First-principles data

Calculations on Pt2GeSi (Pmn21, #31) with PW91 yield a density of states N(E) averaged over approximately E_F ± 0.2 eV of 0.233 states/eV per atom.
With DFT (LDA), we obtain for LaY3Se4 (Pm-3m, #221) an atomic volume of 24 Å3/atom.
Calculations on GaAlP2 (P-4m2, #115) with DFT-r2SCAN yield a unit-cell parameter a of 3.867 Å, a unit-cell parameter c of 5.463 Å, a mass density of 3.225 g cm⁻³, a mean distance to the closest neighbouring atom of 2.367 Å and a mean bond length at the P site for 4-fold coordination of 2.367 Å.
Calculations on InGaN2 (P-4m2) with HSE06@PBE yield a theoretical E_gap of 1.2 eV. As measured, In0.5Ga0.5N (alloy, wurtzite, P63mc) has a band gap of 1.75 eV (film, 295 K, optical absorption).
With DFT-PBEsol, we obtain for a (001)-oriented arsenopyrite-type RuSbTe surface (P21/c, #14) (9.1 Å thick film) a workfunction of 4.6 eV.
With DFT-r2SCAN, we obtain for a neutral vacant silicon site (site 3 of 5) in Si5GeN8 (Pm, #6) (relative to the pure elements, supercell of 28 atoms) an E_form of 11.9 eV.
Calculations on tetragonal strontium carbide (I4/mmm, #139) with PET-MAD-S 1.6 (machine-learned potential) yield an atomic volume of 19 Å3/atom. As measured, SrC2 (I4/mmm) has a volume of 19.09 Å³/atom (diffraction).
Calculations on In substituting for Mo in MoC (P63/mmc) (1 in 18) with PET-OMAD-S (machine-learned potential) yield a substitution energy E_sub of 4.2 eV.
With HSE06@PBE, we obtain for a sheet of SnSSe (Pm) (2 layers) (remark: doubtful) a conduction band minimum below the vacuum level of 4.9 eV.
With PBE+D3(BJ), we obtain for BeBrCl (Ima2, #46) a ΔH_f of -1.3 eV atom⁻¹.
Calculations on Mo3Al3SiGe2 (C2, #5) with PET-OMat-S (machine-learned potential) yield an incompressibility of 162 GPa.
Calculations on a neutral vacant silicon site (next to 3 Mo, 5 Si, 1 Ta and 1 W) in TaWMoSi6 (Fmm2, #42) (relative to the pure elements, supercell of 27 atoms) with WC (remark: doubtful: it includes the strain energy of another functional's geometry) yield an E_form of 3.1 eV.